Calculated properties

At the DFT (r2SCAN) level, K2InH2(BH4) (P21/m) shows a density of 2.11 g/cm³, an energy above competing phases of 18 meV/atom and a cohesive energy of 2.78 eV/atom.
According to r2SCAN linear response, mean field, KMnFeF6 (Pmmm) has a mean-field Néel temperature by linear response of 606 K.
At the r2SCAN+D4 level, zirconium nitride chloride (P3m1) shows a formation energy of -1.9 eV per atom.
According to r2SCAN+rVV10, K2VO2(AsO4) (P1) has a formation energy of -2.1 eV per atom.
At the DFT (r2SCAN) level, LaFeNi4 (P63/mmc) shows a volume of 14 Å³ per atom.
According to DFT (r2SCAN), europium thiosilicate (P21) has a density of 4.58 g/cm³, an energy above competing phases of -46 meV/atom and a cohesive energy of 4.75 eV/atom. When Eu2SiS4 (monoclinic, P21/m) is measured, the density is 4.563 g/cm³ (100 K, calculated from X-ray cell).
According to the removal of an element (r2SCAN+U, with a rival that only a learned potential relaxed), in part estimated by learned potentials, LiMnO(SO4) (P-1) (element: Li) has an energy above rivals with all the Li removed of 84 meV per atom and an energy above rivals once emptied of Li of 84 meV per atom.
According to DFT (r2SCAN), NaAlSe2 (I-42d) has a theoretical band gap of 3.4 eV.
According to vdW-DF-cx, Li2CuTaSe4 (I222) has a formation energy of -0.8 eV per atom.
At the DFT (r2SCAN) level, CmHfTa3C5 (P21/m) shows a bulk modulus of 260 GPa.
At the hybrid DFT (HSE06) level, ordered IrSeBr0.5Cl0.5 (P2/m) shows a theoretical least direct gap of 2.20 eV.
At the HSEsol level, ordered Mg0.4Cd0.2Zn0.4Te (I-4m2) shows a magnetic moment of 0.0 μB per atom.
According to DFT (r2SCAN), Cu3ZnO4(AsO4) (R3m) has a formation energy of -0.8 eV per atom.
According to DFT (r2SCAN), KLi2AlF6 (C2/m) has a density of 2.43 g/cm³ and a cohesive energy of 4.74 eV/atom.
At the DFT (PBE) level, Cs4MnS4 (P-1) (compare: mixture) shows a volume in PBE of 36.69 Å³ per atom, a formation energy in PBE of -0.928 eV per atom and a largest moment on an atom in PBE of 3.84 μB.
According to r2SCAN+rVV10, Hf3Zr3N8 (R3) has a density of 10.08 g/cm³, an energy above competing phases of 54 meV/atom and a cohesive energy of 7.31 eV/atom.
According to G0W0 from r2SCAN, Na2AuP (Cmcm) (start: r²SCAN) has a least direct gap by G0W0 from r2SCAN of 1.00 eV and an excess of the least direct gap over the band gap by G0W0 from r2SCAN of 0.04 eV.
At the DFT (PBE) level, NdTiGe (P4/nmm) shows a shear modulus of 35 GPa and a Young's modulus of 91 GPa.
According to a study of an altermagnet's splitting in HSE06 (with r2SCAN+U's k-mesh correction), Ca2CrNbO6 (P21/c) has a mean altermagnetic splitting in HSE06 of 0.013 eV.
At the r2SCAN+U level, SrCo2OsO6 (P-31c) (remark: the magnetic order is undecided) shows a largest atomic moment of 2.56 μB, a magnetisation of 0.34 T, a size of the spin polarisation at Fermi level of 100 % and a lead of parallel spins over the best other order of -37 meV per magnetic atom.
At the DFT (r2SCAN) level, Cs2Li5Zn2Cl11 (C2) shows a magnetic moment of 0.0 μB per atom.
At the HSEsol level, TlAgTe (Pnma) shows a formation energy of -0.3 eV per atom. As measured, it has a formation enthalpy of -64 kJ/mol (at 298 K, by electromotive force measurements).
According to DFT (r2SCAN), beta1-Mg3In has a density of 3.51 g/cm³, an energy above competing phases of -9 meV/atom, a cohesive energy of 2.00 eV/atom and a states at Fermi level of 0.40 per eV per atom.
According to DFT (r2SCAN), VFeH (P4/nmm) has a largest atomic moment of 2.68 μB, a magnetisation of 0.00 T and a size of the spin polarisation at Fermi level of 0.0 %.
According to r2SCANh, Li3TlO2 (R-3m) has a theoretical band gap of 2.4 eV.
At the r2SCAN+rVV10 level, mercury peroxide (Pbca) shows a density of 8.87 g/cm³, an energy above competing phases of 300 meV/atom and a cohesive energy of 2.17 eV/atom.
According to hybrid DFT (HSE06), elpasolite Cs2NaYBr6 (Fm-3m) has a theoretical least direct gap of 5.45 eV.
At the DFT (r2SCAN) level, wurtsalt ZnZrN2 shows a density of 6.23 g/cm³, an energy above competing phases of -57 meV/atom and a cohesive energy of 5.30 eV/atom.
According to hybrid DFT (HSE06), Tl2SrO4 (Fd-3m) has a bulk modulus in HSE06 of 113 GPa, a shear modulus in HSE06 of 24 GPa and a Young's modulus in HSE06 of 66 GPa.
According to DFT (r2SCAN), WIrB4 (Pmma) has a bulk modulus of 318 GPa.
According to DD-r2SCANH with spin-orbit coupling, CsAgCl2 (P4/nmm) has an excess of the least direct gap over the band gap by DD-r2SCANH of 0.36 eV.
According to r2SCAN+rVV10, tin tetrabromide (P21/c) has a density of 4.11 g/cm³ and a cohesive energy of 2.62 eV/atom. When it is measured, the density is 3.7 g/cm³ (298 K) and the cohesive energy is 2.28 eV per atom (heats of formation).